Simulation summary

| Crystal | Space group | Theory | Result | experiment |
|---|---|---|---|---|
| zircon TbVO₄ | - | BEEF-vdW | cell length a 7.251 Å; c-axis lattice parameter 6.361 Å | a = 7.177, c = 6.329 Å (diffraction) |
| Tl₃PS₄ | Pnma | r²SCAN | cell length a 8.907 Å; b 10.946 Å; c-axis lattice parameter 9.104 Å | a = 8.733, b = 10.849, c = 8.959 Å (diffraction, on the paper's own axes) |
| rock-salt SnTe | - | revPBE | cell length a 6.465 Å | a = 6.313 Å (300 K) |
| δ-CsPbI₃ | Pnma | revTPSS | cell length a 10.669 Å; b 4.856 Å; c-axis lattice parameter 18.098 Å | a = 10.455, b = 4.801, c = 17.773 Å (powder X-ray diffraction, on the paper's own axes) |
| phenacite-type Li₂MoO₄ | - | r²SCAN | cell length a 14.334 Å; c-axis lattice parameter 9.541 Å | a = 14.318, c = 9.576 Å (150 K, diffraction) |
| B2 TiCo | Pm-3m | LAK | cell length a 3.050 Å | a = 2.986 Å (powder, X-ray diffraction) |
| demicheleite-(Br) (BiSBr) | Pnma | LAK | cell length a 8.511 Å; b 4.173 Å; c-axis lattice parameter 10.131 Å | a = 8.155, b = 4.064, c = 9.86 Å (powder X-ray diffraction, on the paper's own axes) |
| NaCl-type YbP | - | PBEsol | cell length a 5.516 Å | a = 5.551 Å (diffraction) |
| PbCu₂O₂ | C2/c | LAK | cell length a 8.380 Å; b 8.680 Å; c-axis lattice parameter 6.063 Å; ∠(a, c) 131.58 degrees | a = 8.223, b = 8.289, c = 6.015 Å (diffraction, on the paper's own axes) |
| NaInTe2 | I4/mcm | r²SCAN | cell length a 8.381 Å; c-axis lattice parameter 7.250 Å | a = 8.33, c = 7.27 Å |
| brucite Mg(OH)₂ | P3̄m1 | vdW-DF2 | cell length a 3.209 Å; c-axis lattice parameter 4.918 Å | a = 3.12, c = 4.73 Å (CdI2 type (C6)) |
| rutile CrO₂ | - | PBE | cell length a 4.445 Å; c-axis lattice parameter 2.922 Å | a = 4.421, c = 2.916 Å (rutile) |
| α-BeCl₂ | - | LAK | cell length a 5.169 Å; b 9.641 Å; c-axis lattice parameter 5.242 Å | a = 5.285, b = 9.807, c = 5.227 Å (diffraction, on the paper's own axes) |
| GdB₆ | Pm3̄m | PBE | cell length a 4.114 Å | a = 4.11 Å (powder, X-ray Rietveld refinement) |
| CsYZnSe₃ | Cmcm | BLYP | cell length a 4.282 Å; b 16.693 Å; c-axis lattice parameter 11.261 Å | a = 4.141, b = 15.815, c = 10.928 Å (153 K, diffraction, on the paper's own axes) |
| monoclinic NiWO₄ | - | rev-vdW-DF2 | cell length a 4.558 Å; b 5.667 Å; c-axis lattice parameter 4.926 Å; ∠(a, c) 89.89 degrees | a = 4.599, c = 4.907 Å (monoclinic wolframite, diffraction, on the paper's own axes) |
| Cs₃Bi₂Br₉ perovskite | - | HSE06 | cell length a 8.150 Å; c-axis lattice parameter 10.031 Å | a = 7.972, c = 9.867 Å (X-ray diffraction) |
| InPS₄ | I4̄ | HSE06 | cell length a 5.789 Å; c-axis lattice parameter 9.104 Å | a = 5.59 Å (tetragonal) |
| half-Heusler ZrCoSb | F-43m | PBE+U | cell length a 6.091 Å | a = 6.068 Å (half-Heusler) |
| CsCl-type LuIr | - | RPBE | cell length a 3.387 Å | a = 3.332 Å (diffraction) |
| ZrIrSn | P-62c | r2SCAN+rVV10 | cell length a 7.325 Å; c-axis lattice parameter 7.371 Å | a = 7.321, c = 7.322 Å (single crystal, single-crystal X-ray diffraction) |
| BiSeI | Pnma | vdW-DF-cx | cell length a 8.637 Å; b 4.196 Å; c-axis lattice parameter 10.543 Å | a = 8.707, b = 4.22, c = 10.584 Å (on the paper's own axes) |
| LuNi₂B₂C | I4/mmm | r2SCAN+D4 | cell length a 3.428 Å; c-axis lattice parameter 10.523 Å | a = 3.464, c = 10.631 Å (diffraction) |
| CdI2-type MgI2 | P-3m1 | MS2 | cell length a 4.169 Å; c-axis lattice parameter 7.287 Å | a = 4.14 Å (CdI2 type) |
| Na | Im3̄m | PBE | cell length a 4.197 Å | a = 4.291 Å (bcc, 293 K) |
| CsCl-type RhAl | - | vdW-DF3-opt2 | cell length a 2.985 Å | a = 2.99 Å (CsCl type) |
| Lu5Sn3 | P63/mcm | MS2 | cell length a 8.644 Å; c-axis lattice parameter 6.228 Å | - |
| Cd₄As₂Br₃ | Pa3̄ | rev-vdW-DF2 | cell length a 12.725 Å | a = 12.625 Å (150 K, diffraction) |
| Sr₂Si₅N₈ | Pmn2₁ | optB88-vdW | cell length a 5.737 Å; b 6.847 Å; c-axis lattice parameter 9.387 Å | - |
| alpha-Cd₃P₂ | - | optB88-vdW | cell length a 8.847 Å; c-axis lattice parameter 12.429 Å | a = 8.76, c = 12.3 Å (Zn3P2 type) |
| WTe2 | Pmn21 | MS2 | cell length a 3.429 Å; b 6.251 Å; c-axis lattice parameter 15.118 Å | a = 3.477, b = 6.249, c = 14.018 Å (single crystal, 113 K, single-crystal X-ray diffraction, on the paper's own axes) |
| BaEr₂ZnO₅ | Pnma | r²SCAN | cell length a 12.220 Å; b 5.662 Å; c-axis lattice parameter 7.000 Å | a = 7.045, b = 12.298, c = 5.694 Å (orthorhombic green phase (BaY2CuO5 type), (Pbnm setting, x-ray powder Rietveld refinement, on the paper's own axes) |